Calculated properties

Calculations on ZnGa2Te4 (space group R-3m) with r2SCAN+D3(BJ) yield a computed energy gap of 0.3 eV. When ZnGa2Te4 (defect chalcopyrite, I-4) is measured, the band gap is 1.35 eV (298 K, structure uncertain).
With PET-OMat-S+D3(BJ) (machine-learned potential), we obtain for LaScO3 (space group P-6m2) a min. optical phonon freq. at Γ (imag. as negative) of 100.0 cm⁻¹, a mean κ_lat (T = 300 K) of 8.691 W m-1 K-1, a κL perpendicular to c at 300 K of 7.580 W m-1 K-1, a κL along the c axis at 300 K of 10.91 W m-1 K-1 and a direction-averaged lattice contribution to the thermal conductivity at 300 K with every element isotopically pure of 8.693 W m-1 K-1.
With MACE-MPA-0 (machine-learned potential), we obtain for cubic AgAuNi₂ (space group No. 225) (on the lattice of Ni2AuSn) a min. optical phonon freq. at Γ (imag. as negative) of 108.7 cm⁻¹.
With LC-ωPBE, we obtain for tetragonal SiSe₂ (silicon diselenide) (space group No. 122) (on the lattice of SiS2) a computed energy gap of 7.0 eV. Experiment gives unstrained SiSe2 (phase not stated) a band gap of 2.4 eV.
Calculations on trigonal Ir₂Si₃ (space group No. 164) with HSEsol (remark: without LO-TO splitting) yield a top zone-centre optical mode of 371 cm⁻¹.
Calculations on cubic LaKSi₂O₆ (space group No. 225) with BEEF-vdW yield a formation energy from the elements of -2.6 eV atom⁻¹.
Calculations on Cu2ZnSiSe2Te2 (space group Fmm2) with DFT (LDA) (remark: without LO-TO splitting) yield a top zone-centre optical mode of 373 cm⁻¹.
Calculations on Al2Se5 (space group C2/m) with HSE06+D3(BJ) yield a GH of 19.13 GPa, an isotropic Young's modulus in the Voigt–Reuss–Hill (VRH) scheme of 46.59 GPa and a ν (Hill average) of 0.217.
With DFT-PBEsol, we obtain for monoclinic ZnBeTeS (space group No. 6) (remark: doubtful) a hole effective mass mh* harmonically averaged over directions of 0.474 m₀.
With vdW-DF2, we obtain for tetragonal WCaS₄ (space group No. 88) a computed minimum direct band gap of 0.913 eV.
Calculations on wurtzite InP (space group P63mc) (+1.5% uniaxial strain along [1-100], other dimensions held) with GFN1-xTB (tight binding) (remark: without LO-TO splitting) yield a top zone-centre optical mode of 329 cm⁻¹. In experiments on unstrained InP (zincblende, F-43m), the highest zone-centre phonon is 308.2 cm⁻¹ (4.2 K, quoted from earlier work).
With DFT-HSE06, we obtain for TaMoN2 (space group Pmm2) a volume of 10 Å³/atom.
With PET-OMat-S (machine-learned potential), we obtain for VCr2Co6Al3 (space group Immm) a GH of 100.2 GPa, an isotropic Young's modulus in the Voigt–Reuss–Hill (VRH) scheme of 256.5 GPa, a highest Gamma-point phonon wavenumber of the calculated cell of 380.1 cm⁻¹, a mixing enthalpy with respect to Fm-3m CrCo₂Al and Fm-3m VCo₂Al of -7.782 meV per atom, a ν (Hill average) of 0.280 and an aggregate compressional wave velocity VP of 6.851 km/s.
Calculations on rhombohedral PbSn₆Si₃ (space group No. 160) (on the lattice of Sn6GeSi3) with DFT-r2SCAN (remark: without LO-TO splitting) yield a top zone-centre optical mode of 354 cm⁻¹.
Calculations on BaRaCaSO6 (space group F-43m) with PBEsol+D3(BJ) yield a ν (Hill average) of 0.261, an aggregate compressional wave velocity VP of 5.890 km/s, a polycrystalline transverse sound velocity of 3.349 km/s and a θD from elastic constants of 475.1 K.
Calculations on tetragonal SnPd₆Nb (space group No. 123) with MACE-MPA-0 (machine-learned potential) yield a min. optical phonon freq. at Γ (imag. as negative) of 85.70 cm⁻¹.